MnPd7 in Cmmm by PBEsol+DMFT => largest long-lived d-shell local moment in the paramagnetic state 4.123 Bohr magnetons, maximum equal-time d-shell moment 4.199 Bohr magnetons
rhombohedral Co1 Ru1 Si4 in R-3m, external pressure of 5 GPa by AM05 => mean density of states in a window of roughly ±0.4 eV centred on EF 0.387 states/eV per atom
tetragonal In3 Ti4 V1 in I4/mmm, uniaxial [100] strain of +3% by HSE06 => mean atomic volume 18 Å³/atom
orthorhombic Co1 Fe1 Mn2 in Imm2 by HSE06 => calculated band gap 0.0 eV
YCoNi3Sn6 in Cm, -1% biaxial strain in the (001) plane by BLYP => calculated band gap 0.0 eV
triclinic C17H22B10 in P-1, external pressure of 1.5 GPa by optPBE-vdW => calculated smallest direct gap 1.961 eV
L10 CoPt in P4/mmm by r²SCAN => mean density of states in a window of roughly ±0.2 eV centred on EF 0.751 states/eV per atom, avg. Fermi velocity vF 4.636 10⁵ m/s, spin polarization P close to the Fermi level -60.28 %, largest atomic spin magnetic moment 2.176 Bohr magnetons; vs experiment: ordered moment = 1.7 μB (for Co, on a powder)
monoclinic Rb3 Se1 Ta1 Te3 in Cm, Cm ordering, 47% unlike pairs by PET-OMat-S (machine-learned potential) => enthalpy of formation -0.9 eV/atom
orthorhombic germanium monoselenide in Pmma by rev-vdW-DF2 => enthalpy of formation -0.1 eV/atom; vs experiment: GeSe (Pnma): formation enthalpy = -50.3 kJ/mol (298.15 K)
rock-salt tantalum monocarbide in Fm-3m, (111) in-plane biaxial strain of -3.6%, no out-of-plane cell relaxation by MS-B86bl => mean density of states in a window of roughly ±0.2 eV centred on EF 0.279 states/eV per atom, avg. Fermi velocity vF 10.44 10⁵ m/s, energy relative to the unstrained structure 78.52 meV per atom, ⟨σ∥⟩ (tension positive) -34.05 GPa
Sn3Hg3Se5Te in P3m1 by PBEsol => mean atomic volume 25 Å³/atom
trigonal Pt4 Si5 V1 in P3m1, (0001) in-plane biaxial strain of +2.4%, no out-of-plane cell relaxation by r2SCAN+SOC => mean density of states in a window of roughly ±0.2 eV centred on EF 0.352 states/eV per atom, energy relative to the unstrained structure 21.15 meV per atom, ⟨σ∥⟩ (tension positive) 8.314 GPa
tetragonal ordered GeTe0.5Se0.5 in P4/mmm, uniaxial [110] strain of +1% by r2SCAN+rVV10 => a-axis length 4.108 angstrom, c-axis length 5.782 angstrom, volumetric mass density 5.989 g/cm^3, mean distance to the closest neighbouring atom 2.890 angstrom, shortest bond length from Te to its first coordination sphere 2.890 angstrom, first-shell Te bond distance (max.) 2.919 angstrom
monoclinic C1 La1 O1 in C2/m by r²SCAN (remark: doubtful) => reciprocal of the direction-averaged inverse hole effective mass 2.138 m_e
orthorhombic La4 Ru1 Zn3 in Pmm2 by HSE06 => enthalpy of formation -0.3 eV/atom
trigonal Ga2 Pt2 Sn1 in P-3m1 by SG4 => mean atomic volume 18 Å³/atom